IrCoGeSi (space group P21), (100) surface, 9.4 Å film by DFT (PBE) → E_surf 1.16 J m-2
TaS₂, 2D sheet by r2SCAN meta-GGA → work function φ 5.11 eV
SiGe (space group R-3m), (11-20) surface, 6.0 Å film, hydrogen-capped by DFT (PBEsol) (remark: doubtful: it includes the strain energy of another functional's geometry) → surface formation energy with respect to the bulk and H₂ molecules 0.253 J m-2
Sn₂SiGeO₈ (space group No. 71), neutral germanium-on-tin antisite defect, 24-atom simulation cell by HSE06@PBE → calculated largest spacing between adjacent energy levels near the Fermi level 3.057 eV, calculated highest occupied to lowest unoccupied eigenvalue gap 3.057 eV
ilmenite-type NbLiO₃ (space group No. 148) by PBE0@PBE → calculated largest spacing between adjacent energy levels near the Fermi level 6.587 eV, calculated highest occupied to lowest unoccupied eigenvalue gap 6.587 eV; vs expt.: NbLiO3 (R3c): band gap = 3.88 eV (UV absorption edge)
NbRh (space group P4/mmm), (110) surface, 4.0 Å film by optB88-vdW (remark: doubtful: it includes the strain energy of another functional's geometry) → E_surf 2.52 J m-2
AuCoFe₂ (space group No. 47), (110) face, 4.3 Å thick film by DFT (PBEsol) → total magnetic moment per atom 1.85 μB/atom
AlSb (space group No. 216), (110) face, 15.2 Å thick film by DFT (PBE) → ionization energy 4.65 eV; vs expt.: ionisation energy = 5.15 eV (single crystal, (110) face, photoelectric threshold)
AgCl (space group No. 166), with +2.4% equibiaxial strain applied parallel to (111) by DFT (PBEsol) → a-axis length 3.942 Å, length of lattice vector c 9.049 Å
rutile GeO₂ (space group No. 136), (110) face, 15.9 Å thick film by DFT-LDA → calculated Eg^dir 1.185 eV; vs expt.: bulk GeO2 (rutile, P42/mnm): optical gap = 5.35 eV (direct-allowed transition)
SnGeSeTe (space group No. 160), (112̄0) face, 6.3 Å thick film by revPBE → conduction band minimum below the vacuum level 3.84 eV
InNaS₂ (space group No. 166) by DFT-LDA → cell volume per atom 20.2 Å^3/atom; vs expt.: volume = 20.76 Å³/atom (diffraction)